- SrPbH4 (space group P-6m2, no. 187): PET-OMat-S (machine-learned potential) wavenumber of the lowest-lying optical phonon at the Brillouin zone centre (negative if imaginary) -221.7 cm-1
- B20 CoSi (space group P213, no. 198), uniaxially strained by +1% along [001]: PBEsol strain energy 0.966 meV per atom, axial stress under uniaxial loading (tensile positive) 3.016 GPa
- Ca2MgHgN2I2 (space group Cmm2, no. 35): PBEsol+D3 (remark: doubtful) harmonic mean of the directional hole effective masses 1.624 m0
- MgFe11O16 (space group Pmm2, no. 25): PBE+U magnetization M 0.14 μ_B/atom
- RbAgI2 (space group P-3m1, no. 164), 4 GPa: PET-MAD-S 1.6 (machine-learned potential) wavenumber of the lowest-lying optical phonon at the Brillouin zone centre (negative if imaginary) 70.01 cm-1
- Ba2Si (space group Fm-3m, no. 225), +1.5% (001) biaxial strain, out-of-plane dimension fixed: rSCAN strain energy 3.445 meV per atom, avg. in-plane stress (+ = tension) 0.838 GPa
- bct C (space group I4/mmm, no. 139): r2SCAN volume 5.9 Å3/atom; vs experimental value: C (Fd-3m): volume 5.67 Å³/atom (293 K, diffraction)
- Ag2BaSnS4 (space group C2/m, no. 12), at the lattice parameters of Ag2PbSnS4: r2SCAN mean nearest-neighbour (NN) spacing 2.670 Å, average Ba-site bond length (6 nearest neighbors) 2.987 Å
- Cd3ZnS3Se (space group R3m), +2.4% biaxial strain in the (10-10) plane: PBEsol c 10.28 Å, ρ_calc 4.886 g cm⁻³, mean nearest-neighbour (NN) spacing 2.442 Å, minimum distance from Se to its nearest neighbors 2.483 Å, maximum first-shell Se–neighbour separation r_max 2.625 Å, strain component in the direction normal to (10-10) -2.493 %
- Co2ZrSnH6 (space group Amm2, no. 38), +1.6% (001) biaxial strain, out-of-plane dimension fixed: PBEsol calculated E_gap 0.00 eV
- LaY2LuO6 (space group Cm, no. 8), +1.5% isotropic strain within the (100) plane: PBE me* 1.29 m0
- ordered Hf0.75Zr0.25O2 (space group P-42m, no. 111): AM05 calculated minimum direct energy gap 4.471 eV
- CdCu3S2Se2 (space group P3m1): PET-OMAD-S (machine-learned potential) elastic constant C44 7.94 GPa
- RuPtGeSi (space group P21, no. 4), -2.25% isotropic strain within the (010) plane: PBE a-axis length 4.756 Å, b 4.984 Å, c 4.782 Å, ρ_calc 11.63 g cm⁻³, mean nearest-neighbour (NN) spacing 2.508 Å, minimum distance from Pt to its nearest neighbors 2.494 Å
- ordered Mg0.5Zn0.5O (space group Pmn21, no. 31), uniaxially strained by -2% along [010]: rigid-ion Morse (force field) (remark: without LO-TO splitting) maximum zone-center phonon frequency (no LO-TO splitting) 652 cm-1
- BaFe2PBi (space group I4mm, no. 107): PBE DOS near EF (about ±0.2 eV) 0.792 states/eV per atom, spin polarisation of the electronic states near the Fermi level -35.50 %, maximum site-projected spin moment 0.365 μ_B
- Ge3Si3N8 (space group P31c), +3% biaxial strain in the (0001) plane, other dimensions held: r2SCAN (remark: doubtful) strain energy 29.59 meV per atom
- Pb3ZrTi2O9 (space group Pmm2, no. 25): r2SCAN (remark: doubtful) c 4.321 Å
- CdZn5O6 (space group Cm, no. 8), -4.5% isotropic strain within the (010) plane: PBE maximum first-shell O–neighbour separation r_max 2.186 Å, strain component in the direction normal to (010) 5.478 %
- Cd2SeTe (space group P-4m2), +3% biaxial strain in the (001) plane: optB88-vdW wavenumber of the lowest-lying optical phonon at the Brillouin zone centre (negative if imaginary) 31.30 cm-1
- RuIrNi (space group P3m1): PET-OMat-S (machine-learned potential) elastic constant C44 119.0 GPa, VRH Poisson's ratio 0.270, polycrystalline longitudinal sound velocity 5.566 km s⁻¹, shear sound speed (polycrystalline) 3.125 km s⁻¹, ΘD (elastic) 437.7 K
- Ba2CuO2Cl (space group R-3m, no. 166), +2% isotropic strain within the (0001) plane: PBEsol strain component in the direction normal to (0001) -2.019 %
- CuZnAs (space group F-43m, no. 216), +2% isotropic strain within the (001) plane: PBEsol calculated E_gap 0.00 eV
- GeSn2N4 (space group P21/m, no. 11), uniaxially strained by -1.5% along [001]: r2SCAN volume 15.1 Å3/atom
- NiO (space group R-3m), -1% uniaxial strain along [11-20]: PBEsol mean transverse strain ε_trans 0.377 %
- SnGe4Si (space group C2, no. 5): r2SCAN+rVV10 calculated minimum direct energy gap 0.728 eV
- Hf6TaC7 (space group R-3m, no. 166): PBEsol volume 12.1 Å3/atom
- L10 AlMn: PBE elastic constant C12 42.63 GPa, elastic constant C13 102.0 GPa, elastic constant C33 145.9 GPa, elastic constant C44 122.0 GPa, maximum site-projected spin moment 2.369 μ_B, VRH Poisson's ratio 0.238; vs experimental value: AlMn (τ, P4/mmm): ordered moment 1.94 μB (for Mn)
- BaMnO3 (space group P63mc), +0.75% biaxial strain in the (0001) plane: PBEsol strain component in the direction normal to (0001) 0.009 %
- CrVBi2 (space group P-3m1, no. 164), +1.6% (0001) biaxial strain, out-of-plane dimension fixed: PBEsol magnetization M 1.23 μ_B/atom
- PbSi5 (space group P3m1, no. 156), uniaxially strained by -2.4% along [0001]: LDA DOS near EF (about ±0.2 eV) 0.144 states/eV per atom
- Ga2NAs (space group P3m1), at 5 GPa: PET-MAD-S 1.6 (machine-learned potential) volume 16.0 Å3/atom